{"compound": "AgAsSe", "space_group": "Pnma, No. 62", "method": "r2SCAN+rVV10", "volume [Å³/atom]": 25.1}
{"compound": "wurtzite-derived Mg₂PN₃", "method": "r2SCAN", "volume [Å³/atom]": 10.8, "experiment": "volume = 10.87 Å³/atom (diffraction)"}
{"compound": "Fe₆Si₂B", "space_group": "P6̄2m, No. 189", "method": "r2SCAN", "volume [Å³/atom]": 10.7}
{"compound": "Bi₂HgO₄", "space_group": "C2/m, No. 12", "method": "r2SCAN", "volume [Å³/atom]": 17.0}
{"compound": "ZnSnAsP", "space_group": "I212121", "method": "r2SCAN+rVV10", "volume [Å³/atom]": 23.6}
{"compound": "NdSb", "space_group": "P4/mmm, No. 123", "system": "no spin", "method": "r2SCAN", "volume [Å³/atom]": 29.0, "experiment": "NdSb (Fm-3m): volume = 31.54 Å³/atom (diffraction)"}
{"compound": "Ba2Ga2O5", "space_group": "Pbca", "method": "HSE06", "volume [Å³/atom]": 16.0}
{"compound": "Fe5Ga3Ge2", "space_group": "Cmcm", "method": "r2SCAN", "volume [Å³/atom]": 13.8}
{"compound": "tetragonal Ba₂YCu₃O₆", "method": "r2SCAN+U", "volume [Å³/atom]": 14.7, "experiment": "volume = 14.75 Å³/atom (diffraction)"}
{"compound": "NiSbSe", "space_group": "P2₁3, No. 198", "method": "r2SCAN", "volume [Å³/atom]": 19.0, "experiment": "volume = 18.79 Å³/atom (diffraction)"}
{"compound": "Na₃Ca₂Cl₇", "space_group": "Cmc2₁, No. 36", "method": "r2SCAN", "volume [Å³/atom]": 25.5}
{"compound": "MgV₈O₂₀", "space_group": "P1̄, No. 2", "method": "r2SCAN+rVV10", "volume [Å³/atom]": 12.4}
{"compound": "Cd2GeO4", "space_group": "R-3", "method": "r2SCAN", "volume [Å³/atom]": 14.9, "experiment": "Cd2GeO4 (Pnma): volume = 13.54 Å³/atom (diffraction)"}
{"compound": "Au₁₂HgSn₆", "space_group": "R3̄, No. 148", "method": "r2SCAN+rVV10", "volume [Å³/atom]": 21.7}
{"compound": "Bi2Cu5B4O14", "space_group": "P-1", "method": "r2SCAN+U", "volume [Å³/atom]": 11.9}
{"compound": "LuMgAg", "space_group": "P6̄2m, No. 189", "method": "r2SCAN", "volume [Å³/atom]": 22.3}